DFT results

r2SCAN gives Ni₃Ge (Fm3̄m) a heat of formation of -0.2 eV per atom. As measured, Ni3Ge (Pm-3m) has a formation enthalpy of -117 kJ/mol, or -0.303 eV/atom. HSEsol predicts that Mn₃IrRhSe₈ (Cm) (at 4 GPa) (remark: not the ground state) has a calculated bandgap of 0.0 eV. r2SCAN+D3(BJ) gives C₁₂H₁₆ZnN₂S₈ (C2/m) a mean atomic volume of 13 Å^3/atom. r2SCAN-L gives Mg₃Cd₅S₈ (R3m) (remark: doubtful: it includes the strain energy of another functional's geometry) a heat of formation of -1.1 eV per atom. HSEsol predicts that CsCdIrCl₆ (P312) (remark: doubtful) has a hole effective mass mh* harmonically averaged over directions of 2.691 m0. HSE06 gives W₂Mo₂SeTe₇ (Cm) (+2% biaxial strain in the (100) plane) a calculated direct band gap of 1.070 eV. r2SCAN+rVV10 gives Ni₂CuSe₆ (C2/m) a density of states within about 0.2 eV of the Fermi energy of 0.446 states/eV per atom. PET-OMat-S (machine-learned potential) gives Nb₅Mn₃ (P4/mmm) a mean atomic volume of 16 Å^3/atom. TM predicts that SnP₂ (Pa3̄) has a mean atomic volume of 21 Å^3/atom. PBEsol predicts that RhCo₆Pt (P6̄m2) has a mean atomic volume of 11 Å^3/atom. PBEsol predicts that ErCu₂As₂ (P3̄m1) has a net magnetization of 0.5 μ_B/atom. PBEsol+SOC gives U₃Si₂C₂ (I4/mmm) a net magnetization of 0.4 μ_B/atom. r2SCAN+D3(BJ) predicts that C₆H₁₀Br₂HgN₂S₄ (P1̄) has a mean atomic volume of 14 Å^3/atom. When it is measured, the volume is 14.02 Å³/atom (293 K, diffraction). HSE06 predicts that zinc sulfide (P3m1) has a calculated bandgap of 3.4 eV. Experimentally, ZnS (zincblende, F-43m) has a band gap of 3.54 eV (300 K, direct). HSE06 gives alpha-molybdenum trioxide (Pnma) (+0.8% biaxial strain in the (100) plane) a calculated direct band gap of 4.272 eV. In the lab, MoO3 (orthorhombic alpha-MoO3, Pnma) shows a smallest direct gap of 3.2 eV (nanostructure, diffuse reflectance spectroscopy). SevenNet-0 (machine-learned potential) predicts that Sc₅Mn₄Cu (P4/mmm) (remark: without LO-TO splitting) has a highest-frequency Γ mode without LO–TO splitting of 199 cm⁻¹. r2SCAN gives Y₃TaO₇ (Cmcm) (-1% biaxial strain in the (010) plane) (remark: doubtful) an effective mass of electrons of 1.02 m0. HSE06+D3 gives C₂H₇NS (Cc) (at 3 GPa) a calculated bandgap of 5.1 eV. BLYP gives Mg₃MoN₄ (Pmn2₁) (+1.5% biaxial strain in the (010) plane) a calculated direct band gap of 3.247 eV. HSE06 gives CaBeAsH (P3m1) (on the lattice of CaBePH) a calculated direct band gap of 3.044 eV, a G_Hill of 66.47 GPa, a VRH-averaged elastic modulus E of 159.8 GPa, a C11 of 217.3 GPa, a C12 of 57.44 GPa and a C13 of 40.29 GPa. HSE06 gives SnGeO3 (R-3) (+1% uniaxial strain along [11-20]) a calculated direct band gap of 3.929 eV. HSE06 predicts that ordered cubic perovskite lead indium niobate has a calculated direct band gap of 3.722 eV and a hole effective mass mh* harmonically averaged over directions of 0.519 m0. LDA predicts that TiPtCo2 (P21/m) has a net magnetization of 0.5 μ_B/atom. PBEsol+DMFT gives V₂Ti₂O₇ (Fd3̄m) (on the lattice of Al2Ti2O7) a largest screened d-shell local moment in the paramagnetic phase of 1.999 Bohr magnetons and a maximum instantaneous local moment of a d shell of 2.182 Bohr magnetons. PBEsol predicts that AsSeF (P6₃mc) has an effective mass of electrons of 0.17 m0. LDA gives MgTi₂Ga (I4̄m2) a density of states within about 0.2 eV of the Fermi energy of 1.152 states/eV per atom and a Fermi velocity averaged over the Fermi surface of 2.078 10⁵ m/s. HSE06 gives K2SCl4Br2 (I4/mmm) a heat of formation of -0.9 eV per atom. PET-OMat-S (machine-learned potential) gives Ba₂NiO₃F (P4/nmm) (remark: without LO-TO splitting) a highest-frequency Γ mode without LO–TO splitting of 429 cm⁻¹. PBEsol predicts that Na₂Ni₃O₄ (Immm) has a calculated bandgap of 0.2 eV. PET-MAD-S 1.6 (machine-learned potential) predicts that Sr₄In₂Cu₆Sn₃Ge₅ (Fmm2) has a minimum optical phonon frequency ω_min at the Γ point (imaginary modes negative) of 55.57 cm⁻¹. r2SCAN gives VRhCoIr (Pmmm) (-1.6% biaxial strain in the (001) plane) a density of states within about 0.2 eV of the Fermi energy of 0.525 states/eV per atom, a Fermi velocity averaged over the Fermi surface of 4.554 10⁵ m/s and a mean in-plane stress σ∥ (positive = tensile) of -9.108 GPa. r2SCAN gives Fe4Pt3 (I4/mmm) a density of states within about 0.2 eV of the Fermi energy of 0.591 states/eV per atom, a spin polarisation in the vicinity of the Fermi level of -53.29 % and a largest atomic spin magnetic moment of 3.173 Bohr magnetons.